Computed values

When W2S3Te in Pm is calculated with HSE06+D3(BJ), the calculated min. direct gap is 1.923 eV, the G_VRH is 52.16 GPa, the Hill-averaged Young's modulus is 126.0 GPa and the Poisson's ratio (Voigt–Reuss–Hill average) is 0.208.
When BaCo2Sb2 in I4/mmm is calculated with HSE06 (remark: doubtful: it relaxed to a cell whose proportions differ from the given one's by over 8%), the lowest optical-branch frequency at the BZ center (negative for an imaginary mode) is -60.39 cm^-1.
When RuSn2 in I4/mcm (+1.6% biaxial strain in the (100) plane, other dimensions held) is calculated with r²SCAN, the lowest optical-branch frequency at the BZ center (negative for an imaginary mode) is 73.88 cm^-1.
When Sr3CdS4 in Pm-3m is calculated with r2SCAN+D4+SOC (remark: doubtful), the hole effective mass (harmonic mean over directions) is 0.363 m_0.
When Hf2TiRu3Fe3Sn3 in Imm2 is calculated with SevenNet-0 (machine-learned potential), the volume per atom is 15.6 Å³ per atom.
We ran HSEsol on Zr4NiGa in I422 and found that its calculated band gap is 0.00 eV.
When RhCu2Al4 in I4/mmm is calculated with MACE-MPA-0 (machine-learned potential) (remark: without LO-TO splitting), the top zone-centre optical mode is 345 cm^-1.
When cubic BN is calculated with vdW-DF-cx, the calculated min. direct gap is 8.838 eV. In experiments on BN (hexagonal (layered), P63/mmc), the smallest direct gap is 6.42 eV (film, 300 K, photocurrent excitation spectroscopy).